Computed values

formula & symmetry & system & functional & remark & result & measured \\
\hline
cubic Sc$_6$MgIn & Fm$\bar{3}$m, cubic & - & DFT (r2SCAN) & the magnetic order is undecided & maximum local magnetic moment 0.63 μB; magnetisation μ$_{0M}$ 0.00 T; abs((N_↑ − N_↓)/(N_↑ + N_↓)) at E$_F$ 0.00 %; min(E$_{non}$-FM) − E$_{FM}$ -1.9 meV per magnetic atom & - \\
monoclinic AgCoTe$_4$ (101) surface & P2$_1$/c, monoclinic & - & r2SCAN+rVV10 & - & work function 4.90 eV & - \\
alpha-BiNbO$_4$ & - & - & DFT (r2SCAN) & - & density 7.24 g/cc; formation energy with respect to competing phases -38 meV per atom; energy of cohesion 5.65 eV/atom & BiNbO4 (phase not stated): density 7.297 g/cm³ (from XRD lattice parameters) \\
hexagonal W$_4$Te$_7$Se & P6$_3$mc, hexagonal & - & r2SCAN+rVV10 & - & density 9.39 g/cc; formation energy with respect to competing phases 35 meV per atom; energy of cohesion 4.63 eV/atom & - \\
tetragonal HfNi$_4$Si$_2$ & P4$_2$/mnm, tetragonal & - & DFT (r2SCAN) & - & formation energy per atom -0.64 eV/atom & - \\
SrAl2Te4 & I422 & - & HSE06 with spin-orbit coupling where it matters, at 300 K & - & HSE06 density-of-states hole mass m$_{dh}$ 0.70 mₑ & - \\
hexagonal Mg$_3$ZrS$_4$ & P6$_3$/mmc, hexagonal & - & DFT (r2SCAN) & - & density 3.44 g/cc; formation energy with respect to competing phases 42 meV per atom; energy of cohesion 4.51 eV/atom & - \\
KTb3Cu8Si8 & P4/mmm & - & DFT (r2SCAN) & - & formation energy per atom -0.46 eV/atom & - \\
KAg2VO4 & C2/c & - & r2SCAN+rVV10 & - & total magnetic moment per atom 0.00 μB per atom & - \\
trigonal V$_3$Te$_2$Br$_4$ & P$\bar{3}$m1, trigonal & - & r2SCAN+rVV10 & - & formation energy per atom -0.99 eV/atom & - \\
CsCl-type MgPd (110) surface & - & - & DFT (r2SCAN) & - & work function 4.12 eV & - \\
cubic YSc$_3$Rh$_4$Te$_4$ & P$\bar{4}$3m, cubic & - & r2SCAN+rVV10 & - & formation energy per atom -1.20 eV/atom & - \\
monoclinic Mg$_6$IrV$_{11}$O$_{36}$ & Cm, monoclinic & - & DFT (r2SCAN) & the magnetic order is undecided & maximum local magnetic moment 0.67 μB; magnetisation μ$_{0M}$ 0.04 T; min(E$_{non}$-FM) − E$_{FM}$ 0.0 meV per magnetic atom & - \\
orthorhombic AcSi (010) surface & Cmcm, orthorhombic & - & DFT (r2SCAN) & on (010), next to Ac and Si & ΔE‡_diss from H$_2$(g) (r²SCAN) 0.15 eV; dissociation barrier of adsorbed H$_2$ (r2SCAN) 0.26 eV; E$_{TS}$ for H$_2$ dissociation in r2SCAN 0.15 eV & - \\
tetragonal Cr$_2$GeB$_2$ & P$\bar{4}$m2, tetragonal & - & DFT (r2SCAN) & - & maximum local magnetic moment 0.94 μB; magnetisation μ$_{0M}$ 0.00 T; abs((N_↑ − N_↓)/(N_↑ + N_↓)) at E$_F$ 0.00 %; min(E$_{non}$-FM) − E$_{FM}$ -16.9 meV per magnetic atom & - \\
tetragonal K$_4$Na$_{14}$Ba$_9$O$_{18}$ & P4mm, tetragonal & - & G₀W₀@r2SCAN & - & calculated G0W0 band gap 3.89 eV & - \\
monoclinic CaLa$_7$Bi$_7$TeO$_{32}$ & P2, monoclinic & - & DFT (r2SCAN) & - & K$_0$ 117 GPa & - \\
tetragonal CsSc$_4$Ir$_{12}$Zn$_2$Ge$_2$ & I4/mmm, tetragonal & - & DFT (r2SCAN) & - & K$_0$ 103 GPa & - \\
Ti5CN4 & R-3m & (10-17) surface & DFT (r2SCAN) & - & work function 2.93 eV & - \\
rhombohedral Nd$_3$YSe$_6$ & R3, rhombohedral & - & DFT (r2SCAN) & - & formation energy per atom -2.15 eV/atom & - \\
hexagonal Zr$_3$Mo$_2$N$_6$ & P$\bar{6}$m2, hexagonal & - & DFT (r2SCAN) & - & total magnetic moment per atom 0.00 μB per atom & - \\
triclinic Gd$_8$Ti$_4$O$_{19}$ & P$\bar{1}$, triclinic & - & hybrid DFT (HSE06) & - & calculated band gap 2.02 eV & - \\
zinc-blende YN & - & - & DFT (r2SCAN) & - & V/N 18.3 Å^3/atom & YN (Fm-3m): volume 14.65 Å³/atom (diffraction) \\
LiIn2GaSb2Te2 & P-4m2 & neutral In vacancy, In-rich & r2SCAN+rVV10 & - & defect formation enthalpy ΔH$_f$ 2.84 eV & - \\
orthorhombic ZrIr$_2$Zn (001) surface & Cmcm, orthorhombic & - & DFT (r2SCAN) & - & surface energy σ 1.77 J m⁻² & - \\
orthorhombic CaYZrSb$_3$ & Imm2, orthorhombic & - & DFT (r2SCAN) & - & total magnetic moment per atom 0.00 μB per atom & - \\
PbB2O4 & Pbcn & - & hybrid DFT (HSE06) & - & calculated minimum direct energy gap 4.92 eV; bandgap calculated with spin–orbit coupling (SOC) 4.38 eV & - \\
corundum-type Co$_2$O$_3$ & - & - & DFT (r2SCAN) & - & Wulff-averaged surface energy 1.94 J m⁻²; percentage of total facet area from the dominant form in the equilibrium morphology 70 %; flatness of the equilibrium crystal shape 1.06; elongation of the Wulff shape 1; sphericity of the Wulff shape 0.89; energy of formation for a particle 5 nanometres in size -1.188 eV/atom & - \\
trigonal Pt$_2$In$_3$ (11$\bar{2}$1) surface & P$\bar{3}$m1, trigonal & - & DFT (r2SCAN) & - & surface energy σ 0.96 J m⁻² & - \\
trigonal Li$_2$ScO$_2$F & P$\bar{3}$m1, trigonal & - & hybrid DFT (HSE06) & - & calculated minimum direct energy gap 6.69 eV & - \\
rhombohedral CdRhO$_3$ & R$\bar{3}$, rhombohedral & - & DFT (r2SCAN) & - & total magnetic moment per atom 0.19 μB per atom & - \\
orthorhombic TlTe$_2$ & Pnnm, orthorhombic & - & r2SCAN+rVV10 & - & formation energy per atom -0.08 eV/atom & - \\